Simulation summary

| Formula | Space group | Case | Functional | Remark | Maximum zone-center phonon frequency (no LO-TO splitting) [1/cm] | experiment |
|---|---|---|---|---|---|---|
| L12 TiPd3 | - | biaxially strained by +1% in the (001) plane | DFT-HSE06 | without LO-TO splitting | 217 | - |
| ZrTiZn2Si4 | No. 99 | - | DFT-PBEsol | without LO-TO splitting | 363 | - |
| W2GaC | R3m | - | DFT-PBEsol | without LO-TO splitting | 691 | - |
| ilmenite-type NaMnCl3 | - | biaxially strained by -1.5% in the (11-20) plane | DFT-r2SCAN | without LO-TO splitting | 251 | - |
| Fr2CuAgTiSe4 | No. 21 | - | DFT-r2SCAN | without LO-TO splitting | 333 | - |
| Hf2SSe2Te | P3m1 | -0.75% uniaxial strain along [11-20] | r2SCAN+D3(BJ) | without LO-TO splitting | 298 | - |
| Al4PAs2Sb | No. 160 | - | GFN1-xTB (tight binding) | without LO-TO splitting | 408 | - |
| Cs3KSe2 | No. 115 | - | PET-OMAD-S (machine-learned potential) | without LO-TO splitting | 123 | - |
| Ca2IrAgC | P4/mmm | - | DFT-PBEsol | without LO-TO splitting | 817 | - |
| In3AlAs3Sb | Pmm2 | at 1.5 GPa | DFT-PBEsol | without LO-TO splitting | 341 | - |
| In4Ga2As3Sb3 | No. 156 | uniaxial [1-100] strain of +1%, laterally clamped | PET-OMat-S (machine-learned potential) | without LO-TO splitting | 225 | - |
| TaNbO2Br4I2 | Cm | +1.6% uniaxial strain along [001] | SevenNet-0+D3(BJ) (machine-learned potential) | without LO-TO splitting | 337 | - |
| SrTlAlTeSe3 | No. 39 | - | DFT-PBEsol | without LO-TO splitting | 355 | - |
| MoCl6 | No. 162 | pressurized to 2 GPa | PET-OMAD-S+D3(BJ) (machine-learned potential) | without LO-TO splitting | 403 | - |
| Mg3HgTe4 | No. 215 | - | rev-vdW-DF2 | without LO-TO splitting | 262 | - |
| AgBi3S6 | No. 2 | - | DFT-PBEsol | without LO-TO splitting | 332 | - |
| GaAl4BP6 | No. 8 | - | GFN1-xTB (tight binding) | without LO-TO splitting | 547 | - |
| 3R-InSe | - | under uniaxial strain of -2% in the [1-100] direction | rVV10 | without LO-TO splitting | 214 | unstrained InSe (gamma (layered), R3m): highest zone-centre phonon = 227 cm⁻¹ (Raman) |
| SrCo2Ge2 | No. 139 | - | DFT-HSE06 | without LO-TO splitting | 307 | - |
| PdAg7 | Fm-3m | - | PET-OMAD-S (machine-learned potential) | without LO-TO splitting | 187 | - |
| Cu2ZnSnSeTe3 | No. 8 | - | DFT-r2SCAN | without LO-TO splitting | 203 | - |
| LiCu3O2 | No. 3 | - | DFT-r2SCAN | without LO-TO splitting | 737 | - |
| CaAg2GeS4 | No. 23 | - | DFT-PBEsol | without LO-TO splitting | 382 | - |
| Y2CuZnAs2O2 | P-4m2 | +2.4% biaxial strain in the (110) plane | MACE-MPA-0 (machine-learned potential) | without LO-TO splitting | 484 | - |
| Rb2AgF5 | No. 123 | - | DFT-PBEsol | without LO-TO splitting | 499 | - |
| NiAs-type FeTe | - | - | CHGNet 0.3.0 (machine-learned potential) | without LO-TO splitting | 141 | - |
| HfIr3 | No. 221 | +0.75% shear, axes [001] and [110] | PET-OMat-S (machine-learned potential) | without LO-TO splitting | 171 | - |
| BaSr3Cl4I4 | No. 107 | constrained to the BaSr3Cl4Br4 lattice | DFT-r2SCAN | without LO-TO splitting | 200 | - |
| NiAl4Sn | No. 123 | - | DFT-HSE06 | without LO-TO splitting | 346 | - |
| Pd2In3 | No. 164 | - | PET-OMat-S (machine-learned potential) | without LO-TO splitting | 169 | - |
| Mg2AuAlTe4 | No. 121 | - | PET-OMAD-S (machine-learned potential) | without LO-TO splitting | 300 | - |
| CsKGaInCl6 | No. 146 | - | DFT-PBEsol | without LO-TO splitting | 254 | - |